Simulation summary

r²SCAN run on rhombohedral AlBiO3 finished: lattice parameter along the a axis = 5.369 Å, unit-cell parameter c = 13.32 Å, mass per unit volume = 8.504 g/cm3, avg. NN distance rNN = 1.961 Å; vs expt.: a = 5.375, c = 13.391 Å (powder), density 8.201 g/cm³ (perovskite, from unit-cell volume)
r²SCAN run on monoclinic Pb6Se5Te [C2/m], external pressure of 2 GPa finished: lattice parameter along the a axis = 19.00 Å, unit cell dimension b = 4.358 Å, unit-cell parameter c = 8.716 Å, mass per unit volume = 8.351 g/cm3, avg. NN distance rNN = 3.041 Å, average distance from the Pb site to its 6 nearest neighbors = 3.082 Å
r²SCAN run on CsCl-type TiNi, external pressure of 16 GPa finished: lattice parameter along the a axis = 2.912 Å, mass per unit volume = 7.165 g/cm3, avg. NN distance rNN = 2.522 Å; vs expt.: TiNi (austenite, Pm-3m) at ambient pressure: density 6.45 g/cm³ (typical value for wire); TiNi (CsCl type, Pm-3m) at ambient pressure: a = 3.019 Å
r²SCAN run on monoclinic Sr2Ti3O8 (strontium titanium oxide) [C2/m] finished: lattice parameter along the a axis = 11.74 Å, unit cell dimension b = 6.146 Å, unit-cell parameter c = 5.132 Å, mass per unit volume = 4.265 g/cm3, avg. NN distance rNN = 2.012 Å, angle between the a and c axes of the conventional cell = 110.0 °
r²SCAN run on rhombohedral Sr2CoGe (strontium cobalt germanide) [R3m], under uniaxial strain of +1% in the [0001] direction finished: lattice parameter along the a axis = 4.146 Å, unit-cell parameter c = 25.07 Å, mass per unit volume = 4.096 g/cm3, avg. NN distance rNN = 2.790 Å, shortest Sr–neighbor distance in the first coordination shell = 3.185 Å, maximum first-shell bond length around strontium = 3.187 Å
HSE06 run on monoclinic ordered YAgSe0.75S0.25Te [Pm] finished: lattice parameter along the a axis = 7.972 Å, unit cell dimension b = 4.592 Å, unit-cell parameter c = 12.05 Å, mass per unit volume = 6.045 g/cm3, avg. NN distance rNN = 2.807 Å, angle between the a and c axes of the conventional cell = 102.8 °
r²SCAN run on hexagonal CaPtO3 (calcium platinum oxide) [P63/mmc] finished: lattice parameter along the a axis = 5.215 Å, unit-cell parameter c = 5.607 Å, mass per unit volume = 7.121 g/cm3, avg. NN distance rNN = 2.144 Å
PBEsol run on orthorhombic ZrMnPt2 intermetallic [Pmmm], -1% biaxial strain parallel to (001) (remark: not the ground state) finished: lattice parameter along the a axis = 3.955 Å, unit cell dimension b = 3.923 Å, unit-cell parameter c = 3.933 Å, mass per unit volume = 14.59 g/cm3, avg. NN distance rNN = 2.778 Å, shortest Zr–neighbor distance in the first coordination shell = 2.778 Å
r²SCAN run on rhombohedral PdB2SiO6 [R-3] finished: lattice parameter along the a axis = 4.578 Å, unit-cell parameter c = 14.53 Å, mass per unit volume = 4.761 g/cm3, avg. NN distance rNN = 1.505 Å
r²SCAN+D3(BJ) run on hexagonal TaMo3Se8 (tantalum molybdenum selenide) [P-6m2], -1.6% biaxial strain parallel to (0001) finished: lattice parameter along the a axis = 3.289 Å, unit-cell parameter c = 26.07 Å, mass per unit volume = 7.484 g/cm3, avg. NN distance rNN = 2.532 Å, shortest Ta–neighbor distance in the first coordination shell = 2.558 Å, maximum first-shell bond length around tantalum = 2.558 Å
r²SCAN run on tetragonal VRh intermetallic [P4/mmm], external pressure of 12 GPa finished: lattice parameter along the a axis = 2.678 Å, unit-cell parameter c = 3.577 Å, mass per unit volume = 9.956 g/cm3, avg. NN distance rNN = 2.605 Å, shortest V–neighbor distance in the first coordination shell = 2.605 Å, maximum first-shell bond length around vanadium = 2.678 Å; vs expt.: VRh (P4/mmm) at ambient pressure: a = 2.749, c = 3.595 Å (diffraction)
PBEsol run on tetragonal NpRh2Ge2 (neptunium rhodium germanide) [I4/mmm] finished: lattice parameter along the a axis = 4.048 Å, unit-cell parameter c = 10.43 Å, mass per unit volume = 11.43 g/cm3, avg. NN distance rNN = 2.573 Å
r²SCAN run on X2-Y2SiO5 [C2/c], +2% biaxial strain parallel to (001) finished: lattice parameter along the a axis = 14.73 Å, unit cell dimension b = 6.876 Å, unit-cell parameter c = 10.36 Å, mass per unit volume = 4.305 g/cm3, avg. NN distance rNN = 1.854 Å, shortest Y–neighbor distance in the first coordination shell = 2.214 Å; vs expt.: Y2SiO5 (C2/c): a = 14.406, b = 6.728, c = 10.421 Å (diffraction, on the paper's own axes); unstrained Y2SiO5 (C2/c): density 4490 kg/m³ (I2/a setting)
r²SCAN run on rhombohedral HfTa2VC3 (hafnium tantalum vanadium carbide) [R3m], -2% biaxial strain parallel to (0001) finished: lattice parameter along the a axis = 3.057 Å, unit-cell parameter c = 30.76 Å, mass per unit volume = 12.55 g/cm3, avg. NN distance rNN = 2.153 Å, shortest Ta–neighbor distance in the first coordination shell = 2.176 Å, maximum first-shell bond length around tantalum = 2.268 Å
r²SCAN+D3(BJ) run on orthorhombic TiSe5 (titanium selenide) [Cmcm], +1.2% biaxial strain parallel to (010) finished: lattice parameter along the a axis = 3.605 Å, unit cell dimension b = 13.35 Å, unit-cell parameter c = 12.28 Å, mass per unit volume = 4.978 g/cm3, avg. NN distance rNN = 2.496 Å, shortest Ti–neighbor distance in the first coordination shell = 2.625 Å
PBEsol run on FePt2Ga [I4/mmm], +1% uniaxial strain along [001] finished: lattice parameter along the a axis = 3.887 Å, unit-cell parameter c = 7.399 Å, mass per unit volume = 15.32 g/cm3, avg. NN distance rNN = 2.683 Å, shortest Pt–neighbor distance in the first coordination shell = 2.683 Å, maximum first-shell bond length around platinum = 2.748 Å
PBEsol run on tetragonal Co5AlCu intermetallic [I4mm], -0.8% biaxial strain parallel to (001) finished: lattice parameter along the a axis = 2.536 Å, unit-cell parameter c = 23.55 Å, mass per unit volume = 8.447 g/cm3, avg. NN distance rNN = 2.430 Å, shortest Al–neighbor distance in the first coordination shell = 2.468 Å, maximum first-shell bond length around aluminum = 2.536 Å
r²SCAN run on rhombohedral CoNi3Cu4 intermetallic [R3m] finished: lattice parameter along the a axis = 2.485 Å, unit-cell parameter c = 49.43 Å, mass per unit volume = 9.219 g/cm3, avg. NN distance rNN = 2.472 Å
r²SCAN run on La2Ni4CuSi3 [P-4m2], -1% biaxial strain in the (110) plane finished: lattice parameter along the a axis = 4.127 Å, unit-cell parameter c = 9.395 Å, mass per unit volume = 6.855 g/cm3, avg. NN distance rNN = 2.509 Å, shortest Cu–neighbor distance in the first coordination shell = 2.391 Å, maximum first-shell bond length around copper = 2.391 Å
PBEsol run on tetragonal CrZr2NbN4 (chromium zirconium niobium nitride) [I-4m2], spin-polarized, FM finished: lattice parameter along the a axis = 4.437 Å, unit-cell parameter c = 8.786 Å, mass per unit volume = 7.361 g/cm3, avg. NN distance rNN = 2.159 Å
PBEsol run on tetragonal Mn2Au3Al intermetallic [P4mm] finished: lattice parameter along the a axis = 3.379 Å, unit-cell parameter c = 8.366 Å, mass per unit volume = 12.65 g/cm3, avg. NN distance rNN = 2.687 Å
HSE06 run on K2Ga2As3 [P21/c], +2.25% uniaxial strain along [100] finished: lattice parameter along the a axis = 14.16 Å, unit cell dimension b = 6.760 Å, unit-cell parameter c = 15.71 Å, mass per unit volume = 3.909 g/cm3, avg. NN distance rNN = 2.708 Å, shortest K–neighbor distance in the first coordination shell = 3.198 Å; vs expt.: K2Ga2As3 (P21/c): a = 13.782, b = 6.739, c = 15.644 Å (diffraction structure determination, on the paper's own axes)
PBEsol run on hexagonal Co3N finished: lattice parameter along the a axis = 4.465 Å, unit-cell parameter c = 4.273 Å, mass per unit volume = 8.587 g/cm3, avg. NN distance rNN = 1.847 Å, shortest N–neighbor distance in the first coordination shell = 1.847 Å, maximum first-shell bond length around nitrogen = 1.847 Å; vs expt.: Co3N (hexagonal close-packed): density 7.92 g/cm³
r²SCAN+D3(BJ) run on C4H3N3 [Pc], at 3 GPa finished: lattice parameter along the a axis = 5.306 Å, unit cell dimension b = 3.380 Å, unit-cell parameter c = 10.03 Å, mass per unit volume = 1.728 g/cm3, avg. NN distance rNN = 1.137 Å, shortest C–neighbor distance in the first coordination shell = 1.075 Å; vs expt.: C4H3N3 (Pc): a = 5.723, b = 3.696, c = 10.244 Å (158 K, on the paper's own axes)